AgCdMo2F16 (P-1) was studied in r2SCAN+U, where its density equals 3.74 g/cm³. Within r2SCAN+U, tetragonal Sr$_5$Co$_2$Fe$_2$O$_{11}$ (I4/mmm, No. 139) is found to have a density of 5.23 g/cm³. Mg3WN4 (I-42m) was studied in r²SCAN, where its density equals 5.03 g/cm³, its energy above competing phases equals 39 meV/atom and its cohesive energy equals 5.07 eV/atom. triclinic Cr$_5$V$_3$O$_{16}$ (P1, No. 1) was studied in r2SCAN+U, where its density equals 4.74 g/cm³, its energy above competing phases equals 33 meV/atom and its states at Fermi level equals 0.09 per eV per atom. Within r2SCAN+U, rhombohedral InTaF$_6$ (R$\bar{3}$, No. 148) is found to have a density of 4.47 g/cm³ and an energy above competing phases of -43 meV/atom. In experiments on K2Hg3Sn2S8 (Aea2), the density is 4.816 g/cm³ (α, orthorhombic, X-ray density). alpha-K$_2$Hg$_3$Sn$_2$S$_8$ was studied in r2SCAN+rVV10, where its density equals 4.80 g/cm³, its energy above competing phases equals 1 meV/atom and its cohesive energy equals 3.03 eV/atom. In experiments on GeS2 (phase not stated), the density is 3.01 g/cm³ and the cohesive energy is 3.63 eV per atom (heats of formation). tetragonal germanium disulfide (GeS$_2$) (I$\bar{4}$2d, No. 122) was studied in r²SCAN, where its density equals 3.12 g/cm³, its energy above competing phases equals 7 meV/atom and its cohesive energy equals 3.66 eV/atom. rhombohedral Y$_2$Ir$_6$P (R$\bar{3}$m, No. 166) was studied in r²SCAN, where its density equals 14.59 g/cm³, its cohesive energy equals 6.65 eV/atom and its states at Fermi level equals 0.84 per eV per atom. Within r²SCAN, hexagonal LuNbN$_2$ (P6$_3$/mmc, No. 194) is found to have a density of 10.55 g/cm³, an energy above competing phases of -43 meV/atom and a cohesive energy of 6.83 eV/atom. rhombohedral HgThSe$_2$ (R$\bar{3}$m, No. 166) was studied in r2SCAN+rVV10, where its density equals 7.09 g/cm³, its energy above competing phases equals 191 meV/atom and its cohesive energy equals 4.46 eV/atom. Within GGA-PBE, orthorhombic KTb$_2$CuSe$_4$ (Cmcm, No. 63) is found to have a density of 5.82 g/cm³ and an energy above competing phases of -12 meV/atom. As measured, AgGaTe2 (I-42d) has a cohesive energy of 2.81 eV per atom (heat of atomization). As measured, AgGaTe2 (chalcopyrite, I-42d) has a density of 6.05 g/cm³ (X-ray). Within r²SCAN, tetragonal silver gallium telluride (AgGaTe$_2$) (P4$_1$2$_1$2, No. 92) is found to have a density of 5.55 g/cm³ and a cohesive energy of 2.84 eV/atom. In experiments on MgS (Fm-3m), the density is 2.68 g/cm³ (pycnometry) and the cohesive energy is 4.04 eV per atom (with the zero-point energy taken out). Within r²SCAN, wurtzite magnesium sulfide (P6$_3$mc, No. 186) is found to have a density of 2.06 g/cm³, an energy above competing phases of 22 meV/atom and a cohesive energy of 3.99 eV/atom. Within r2SCAN+rVV10, monoclinic Rb$_2$(OH)$_2$·H$_2$O (Pm, No. 6) is found to have a density of 3.05 g/cm³, an energy above competing phases of 35 meV/atom and a cohesive energy of 3.51 eV/atom. tetragonal Mg$_2$Ni$_3$GaH$_2$ (P4/mmm, No. 123) was studied in r²SCAN, where its density equals 5.88 g/cm³, its cohesive energy equals 3.37 eV/atom and its states at Fermi level equals 0.256 per eV per atom. Within r²SCAN, tetragonal Be$_4$AlS$_5$ (I$\bar{4}$, No. 82) is found to have a density of 2.44 g/cm³, an energy above competing phases of 185 meV/atom, a cohesive energy of 4.36 eV/atom and a states at Fermi level of 0.17 per eV per atom. monoclinic YPt$_2$B$_2$ (C2/c, No. 15) (without spin polarization) was studied in GGA-PBE, where its density equals 11.38 g/cm³, its cohesive energy equals 6.31 eV/atom and its states at Fermi level equals 0.44 per eV per atom. Within r²SCAN, TiNb3S6 (P6322) is found to have a density of 4.73 g/cm³, an energy above competing phases of -38 meV/atom, a cohesive energy of 5.64 eV/atom and a states at Fermi level of 0.03 per eV per atom. Within GGA-PBE, monoclinic NaB$_2$F$_7$ (C2, No. 5) is found to have a density of 1.67 g/cm³, an energy above competing phases of 5 meV/atom and a cohesive energy of 5.06 eV/atom. In the lab, Sn4P3 (R-3m) shows a density of 5.87 g/cm³ (As3Sn4 type, X-ray diffraction). Within r²SCAN, rhombohedral tetratin triphosphide (Sn$_4$P$_3$) (R$\bar{3}$m, No. 166) is found to have a density of 5.78 g/cm³, a cohesive energy of 3.32 eV/atom and a states at Fermi level of 0.24 per eV per atom. Within GGA-PBE, IrSi2 (Fm-3m) is found to have a density of 8.81 g/cm³, a cohesive energy of 5.99 eV/atom and a states at Fermi level of 0.37 per eV per atom. monoclinic Cs$_2$NaTaS$_4$ (C2/c, No. 15) was studied in r²SCAN, where its density equals 3.43 g/cm³, its energy above competing phases equals 22 meV/atom and its cohesive energy equals 4.24 eV/atom. rhombohedral CoMnF$_6$ (R$\bar{3}$, No. 148) was studied in r2SCAN+U, where its density equals 3.99 g/cm³ and its energy above competing phases equals -38 meV/atom. monoclinic cesium ozonide (CsO$_3$) (P2$_1$/c, No. 14) was studied in r²SCAN, where its density equals 3.67 g/cm³, its energy above competing phases equals 50 meV/atom and its cohesive energy equals 2.98 eV/atom. MnIrSn (P4/nmm) was studied in r²SCAN, where its density equals 11.04 g/cm³, its cohesive energy equals 4.81 eV/atom and its states at Fermi level equals 0.283 per eV per atom. ZrAl4C4 (R-3m) was studied in r²SCAN, where its density equals 3.85 g/cm³, its energy above competing phases equals 33 meV/atom and its cohesive energy equals 5.99 eV/atom. Within GGA-PBE, tetragonal LiAu$_4$ (I4/m, No. 87) is found to have a density of 15.35 g/cm³, an energy above competing phases of 15 meV/atom, a cohesive energy of 3.04 eV/atom and a states at Fermi level of 0.26 per eV per atom. Within r²SCAN, orthorhombic LaTcRh$_2$Ga$_2$ (Cmmm, No. 65) is found to have a density of 9.04 g/cm³, a cohesive energy of 5.04 eV/atom and a states at Fermi level of 0.646 per eV per atom. Within r²SCAN, orthorhombic K$_4$CuNiS$_4$ (I222, No. 23) is found to have a density of 2.68 g/cm³, an energy above competing phases of 20 meV/atom and a cohesive energy of 3.36 eV/atom. Within GGA-PBE, Mg4V4B6O5 (R-3m) is found to have a density of 4.45 g/cm³, an energy above competing phases of 126 meV/atom, a cohesive energy of 5.88 eV/atom and a states at Fermi level of 0.39 per eV per atom. Within r²SCAN, rhombohedral Cu$_7$O$_4$ (R$\bar{3}$m, No. 166) is found to have a density of 5.75 g/cm³, a cohesive energy of 3.98 eV/atom and a states at Fermi level of 0.558 per eV per atom. Within r²SCAN, rhombohedral nickel trifluoride (NiF$_3$) (R$\bar{3}$, No. 148) is found to have a density of 4.52 g/cm³, an energy above competing phases of -109 meV/atom and a cohesive energy of 3.77 eV/atom.